Computed values

HLE17 run on ZrSe2Cl2 (#2) finished: computed E_g (direct) = 1.589 eV
HSE06 run on KNa2P (Pmmn), +0.75% biaxial strain in the (001) plane finished: computed E_g (direct) = 0.870 eV, E(ε) − E(0) = 0.328 meV atom⁻¹, mean in-plane stress σ_∥ (positive = tensile) = 0.249 GPa
GLLB-SC run on NaSbSe2 (#166), -1.5% isotropic strain within the (11-20) plane finished: computed E_g (direct) = 1.575 eV [expt.: unstrained NaSbSe2 (Fm-3m): band gap = 1.3 eV (298 K, approximate)]
HSE06 run on KTlS (#156) finished: computed E_g (direct) = 2.306 eV, orientationally averaged effective hole mass (harmonic average) = 1.058 m₀
DD-RSH-CAM run on MgZn2O3 (#139), pressure: 3 GPa finished: computed E_g (direct) = 5.716 eV [expt.: MgZn2O3 (alloy, P63mc): band gap = 3.99 eV (film, optical transmission)]
r2SCAN run on RbYS2 (#194), under biaxial strain of +2.25% in the (10-10) plane, other dimensions fixed finished: computed E_g (direct) = 3.440 eV
r2SCAN run on Cs2La2SSe3 (P3m1), +0.75% biaxial strain in the (0001) plane finished: computed E_g (direct) = 2.921 eV
LDA run on Sn3SeS5 (#156) finished: computed E_g (direct) = 1.126 eV